* chalcopyrite AgAlS2 (I-42d), at 1.5 GPa: AM05 average volume per atom 20.4 Å3/atom [measured: AgAlS2 (I-42d) at ambient pressure: volume = 20.80 Å³/atom (diffraction)]
* ottemannite (Sn$_2$S$_3$), uniaxially strained by +0.5% along [010]: HSE06 theoretical band gap E$_g$ 1.57 eV [measured: unstrained Sn2S3 (Pnma): band gap = 1.14 eV (powder, optical measurement)]
* MgHf2Zn (P4mm): PBEsol average volume per atom 19.4 Å3/atom
* InGa3Se4Te2 (Cm): LDA hole effective mass (harmonic mean over directions) 0.644 m_e
* RbCsO$_2$ (#20): LDA average high-frequency dielectric constant 3.123, isotropically averaged refractive index n(λ → ∞) 1.767
* K2PdS2 (Cmc21): PBEsol G$_H$ 14.42 GPa, E$_{VRH}$ 38.18 GPa, max. Γ phonon freq. (computed cell) 327.1 cm^-1, Poisson's ratio (Voigt–Reuss–Hill average) 0.324, longitudinal sound velocity v$_l$ (polycrystalline) 4.035 km/s, polycrystalline transverse sound velocity 2.059 km/s
* W$_5$MoNb$_4$Al$_2$ (#8): HSEsol DOS within ~0.4 eV of E$_F$ 0.533 states/eV per atom, formation energy referenced to the Cmmm phases of AlNb$_2$Mo$_3$ and AlNb$_2$W$_3$ 5.561 meV atom⁻¹
* PbNiPtCd (#216): HSE06 DOS within ~0.2 eV of E$_F$ 0.364 states/eV per atom, average v$_F$ 8.247 10⁵ m/s
* Ti5Zn (P4/mmm): PBEsol enthalpy of formation -0.05 eV per atom
* anti-NiAs-type NbN: HSE12 theoretical band gap E$_g$ 0.00 eV [measured: NbN (δ, cubic, Fm-3m): band gap = 0 eV (a metal, no gap)]
* RhScS (#216): RPA@r2SCAN enthalpy of formation -1.06 eV per atom
* InCu$_3$Pd$_2$ (#189): PBEsol C33 253.6 GPa, C44 44.37 GPa, orientationally averaged unscreened plasma frequency 7.061 eV, bare in-plane plasma frequency ω$_p$,ab 6.928 eV, intraband plasma frequency ω$_p$ (E ∥ c) 7.319 eV, orientation-averaged ρλ product 8.545 10⁻¹⁶ Ω m²
* MgSnO3 (P21/m), -2.4% uniaxial strain along [010]: optB88-vdW (remark: without LO-TO splitting) top zone-centre optical mode 685 cm^-1
* SnGeSe2 (Cm): rVV10 average volume per atom 31.4 Å3/atom
* MgV$_5$ (#65): r2SCAN+D3(BJ)-ATM DOS within ~0.2 eV of E$_F$ 0.925 states/eV per atom
* AgAlSnTe2S2 (C2): PBEsol (remark: doubtful) static dielectric constant κ 12.6
* Cd$_4$BeMgSe$_2$Te$_4$ (#5), +2% strain along [010], no Poisson relaxation: HSE06 theoretical band gap E$_g$ 1.68 eV
* Ge5SSe3Te (R3m): PET-OMat-S (machine-learned potential) enthalpy of formation -0.19 eV per atom
* PdSe2Br6 (P-1): GW (G0W0 from r2SCAN) theoretical min. direct gap 2.511 eV
* Ga$_2$In$_5$P$_5$As$_2$ (#160): PBEsol G$_H$ 33.86 GPa, E$_{VRH}$ 86.86 GPa, C11 116.8 GPa, C12 42.97 GPa, C13 37.31 GPa, C33 130.5 GPa
* BiLiRbCs (#11): WC (remark: doubtful: it includes the strain energy of another functional's geometry) enthalpy of formation -0.44 eV per atom
* ZnMg$_3$O$_4$ (#156), uniaxially strained by -2% along [0001]: LMBJ theoretical band gap E$_g$ 4.11 eV
* HgB$_2$C$_8$N$_8$ (#164): PET-MAD-S 1.6+D3(BJ) (machine-learned potential) (remark: without LO-TO splitting) top zone-centre optical mode 2206 cm^-1
* W3Ir (Pm-3n): SevenNet-0 (machine-learned potential) bulk modulus B$_0$ 342 GPa
* InAl5AsSb5 (P3m1): PET-MAD-S 1.6 (machine-learned potential) average volume per atom 29.3 Å3/atom
* Ca$_2$SrN$_2$ (#164): TPSSh theoretical band gap E$_g$ 2.28 eV
* Ga$_2$Cd$_2$S$_5$ (#164): LDA C33 75.13 GPa, C44 17.99 GPa, Poisson's ratio (Voigt–Reuss–Hill average) 0.313
* chalcopyrite-type ZnSiP$_2$: PET-MAD-S 1.6+D3(BJ) (machine-learned potential) average κ$_L$ at 300 K 28.13 W/(m·K), lattice contribution to the thermal conductivity normal to the c axis at 300 K 27.41 W/(m·K), lattice thermal conductivity parallel to c (300 K) 29.56 W/(m·K), mean κ$_{lat}$ of the monoisotopic crystal at T = 300 K 29.28 W/(m·K)
* Ga$_2$NbZr$_3$C$_2$ (#156): PET-OMat-S (machine-learned potential) (remark: without LO-TO splitting) top zone-centre optical mode 592 cm^-1
* La2AgP2O (C2/m): MACE-MPA-0 (machine-learned potential) lowest Γ-point phonon frequency excluding acoustic modes (imaginary reported as negative) 40.67 cm^-1
* HfNbO4 (I-4m2): MACE-MPA-0 (machine-learned potential) lowest Γ-point phonon frequency excluding acoustic modes (imaginary reported as negative) 77.06 cm^-1
* Cs2LaBiS4 (P2/m): r2SCAN+D4 (remark: without LO-TO splitting) top zone-centre optical mode 258 cm^-1